DFT results

Crystal  Symmetry  Case  Theory  Remark  Result  measured
NbHfN2  P4/mmm  on the lattice of HfZrN2  GGA-PBEsol  -  bulk modulus 239 GPa  -
SnSiO4  P21  -  RPBE  doubtful: it includes the strain energy of another functional's geometry  energy of formation -1.83 eV per atom  -
Sc2GeSiO7  Cm  -  GGA-PBEsol  -  mean electron mass 2.39 electron masses  -
AgCl  P63mc  -  GFN1-xTB (tight binding)  -  lowest optical phonon at the zone centre (negative if imaginary) 30.24 cm⁻¹  -
SnCoNb half-Heusler  -  -1.5% biaxial strain in the (001) plane  r²SCAN  -  volume 17.0 Å³ per atom  unstrained SnCoNb (F-43m): volume 17.53 Å³/atom (diffraction)
KScSn2O6  Amm2  -  GGA-PBEsol  -  mean electron mass 0.23 electron masses  -
Sb2SiO5  Imm2  -  r2SCAN+D3(BJ)  -  computed band gap 0.79 eV  -
TiHf2Pb3O9  Pm  -  HSE  -  computed band gap 3.89 eV  -
CdSnSbBi  R3m  -0.75% biaxial strain in the (0001) plane  GGA-PBEsol  -  computed band gap 0.00 eV  -
Pt2SnS6  P-31m  +2% biaxial strain in the (0001) plane, other dimensions held  PBE+D3(BJ)  -  hole mass (harmonic mean over directions) 0.825 m_e; energy relative to the unstrained cell 9.817 meV/atom; mean in-plane stress, positive in tension 3.846 GPa  -
Lu3Mn2O7  I4/mmm  -  r²SCAN  -  net moment 0.74 μB per atom  -
FeAl3Co4  Im-3m  -  PW91  -  net moment 0.63 μB per atom  -